{"formula": "CaMgTi2O6", "sg": "R3", "xc": "PBEsol", "volume per atom [Å³ per atom]": 11}
{"formula": "Ca2PdNiZn", "sg": "Imm2", "case": "at 10 GPa", "xc": "PBEsol", "volume per atom [Å³ per atom]": 17}
{"formula": "rock-salt YP", "sg": "Fm-3m", "xc": "PBEsol", "volume per atom [Å³ per atom]": 22, "expt.": "volume = 22.57 Å³/atom (diffraction)"}
{"formula": "In5AlN6", "sg": "P-4m2", "xc": "PBEsol", "volume per atom [Å³ per atom]": 15}
{"formula": "GeSi3", "sg": "P-4m2", "case": "+2.4% uniaxial strain parallel to [100]", "xc": "Tersoff (force field)", "volume per atom [Å³ per atom]": 21}
{"formula": "HfTi2S6", "sg": "P-31m", "case": "-1% biaxial strain in the (0001) plane", "xc": "rVV10", "volume per atom [Å³ per atom]": 20}
{"formula": "Cs2PdF6", "sg": "Fm-3m", "xc": "MACE-MPA-0 (machine-learned potential)", "volume per atom [Å³ per atom]": 23, "expt.": "volume = 20.25 Å³/atom (diffraction)"}
{"formula": "Cd2STe", "sg": "R3m", "xc": "r2SCAN", "volume per atom [Å³ per atom]": 30}
{"formula": "In4AlN5", "sg": "R3m", "case": "-4.5% uniaxial strain along [1-100]", "xc": "HISS", "volume per atom [Å³ per atom]": 14}
{"formula": "Ca4As2BrI", "sg": "R-3m", "xc": "PBEsol", "volume per atom [Å³ per atom]": 29}
{"formula": "In3P2As", "sg": "P3m1", "xc": "r2SCAN", "volume per atom [Å³ per atom]": 27}
{"formula": "MgP2", "sg": "Pna21", "xc": "PBEsol", "volume per atom [Å³ per atom]": 23}